Formula; Symmetry; expt.; Theory; Result
LaAs2; P-1; -; r2SCAN meta-GGA; enthalpy of formation -1.20 eV/atom
potassium tetrafluoroiodate (KIF4); I4/mcm, #140; -; r2SCAN+rVV10; calculated energy gap 3.41 eV
In(TeO3)F; P21/c, #14; -; r2SCAN+rVV10; "theoretical density 6.16 g/cm³; energy relative to the most stable decomposition products 13 meV per atom; cohesive energy per atom 4.19 eV/atom"
K2TiS3; Cmc21; -; GGA-PBE; cell volume per atom 27.3 Å³ per atom
HgZn2F6; C2/m, #12; -; HSE06 hybrid DFT; net magnetic moment μ 0.00 μ_B/atom
tantalum tetraboride (TaB4); P63/mmc, #194; -; r2SCAN meta-GGA; bulk elastic modulus 268 GPa
zirconium monochloride (ZrCl); R-3m, #166; formation enthalpy = -63 kcal/mol, or -1.37 eV/atom (single crystal, 298.15 K); rev-vdW-DF2; enthalpy of formation -1.39 eV/atom
MoNiAs; P-62m; -; GGA-PBE; "modulus of rigidity 77 GPa; Young's modulus 206 GPa"
Mn2RhTiO6; P1, #1; -; r2SCAN+U; theoretical density 5.53 g/cm³
manganese ditelluride (MnTe2); Fd-3m, #227; MnTe2 (Pa-3): density = 6.15 g/cm³ (from lattice constant); GGA-PBE; "theoretical density 6.34 g/cm³; energy relative to the most stable decomposition products -44 meV per atom; cohesive energy per atom 3.11 eV/atom; DOS at EF 0.38 per eV per atom"
NaZn4SbAs2; R-3m, #166; -; r2SCAN meta-GGA; net magnetic moment μ 0.00 μ_B/atom
Rb2AgTaTe4; Fddd, #70; -; HSE06 hybrid DFT; calculated energy gap 2.12 eV
Ba2Ca(BO3)2; R-3m; -; r2SCAN meta-GGA; "theoretical density 4.72 g/cm³; energy relative to the most stable decomposition products 5 meV per atom; cohesive energy per atom 6.33 eV/atom"
CsPt2P; P4/nmm; -; r2SCAN meta-GGA; "theoretical density 8.84 g/cm³; energy relative to the most stable decomposition products -83 meV per atom; cohesive energy per atom 4.37 eV/atom; DOS at EF 0.31 per eV per atom"
ytterbium(III) bromide (YbBr3); R-3, #148; -; GGA-PBEsol; f-electron excitation energy to the unoccupied bands in the Hubbard-I approximation 7.8 eV
K3NiF6; P21/c; -; r2SCAN+U; calculated smallest direct band-gap energy Eg,dir 1.30 eV
TiCrGe; P-62m, #189; -; GGA-PBE; "modulus of rigidity 69 GPa; Young's modulus 177 GPa"
LaNi2Sn2; P4/nmm, #129; -; GGA-PBE; cell volume per atom 20.7 Å³ per atom
silicon dioxide (SiO2); I-42d, #122; "SiO2 (P42/mnm): optical gap = 8.75 eV (single crystal, 290 K, optical absorption threshold); SiO2 (hexagonal): density = 2650 kg/m³, or 2.65 g/cm³ (298 K)"; r2SCAN0; "calculated smallest direct band-gap energy Eg,dir 8.84 eV; theoretical density 2.23 g/cm³; energy relative to the most stable decomposition products -393 meV per atom"
Cs2TiGe3O9; P63/m, #176; -; r2SCANh; enthalpy of formation -2.24 eV/atom
Cs2Te3; Cmc21; -; r2SCAN+rVV10; enthalpy of formation -0.92 eV/atom
KBiFe2O5; P4/mmm, #123; KBiFe2O5 (orthorhombic, brownmillerite family, Pna21): band gap = 1.59 eV (direct); HSE06 hybrid DFT; calculated smallest direct band-gap energy Eg,dir 3.26 eV
Cu2ZnTcO6; P-1, #2; -; r2SCAN+rVV10; "theoretical density 5.74 g/cm³; energy relative to the most stable decomposition products 66 meV per atom; cohesive energy per atom 4.58 eV/atom; DOS at EF 0.15 per eV per atom"
Nb3Ni4Ge2Sb2; Pmm2, #25; -; r2SCAN meta-GGA; mismatch between the occupied Ni d states and those of Cu 0.14 eV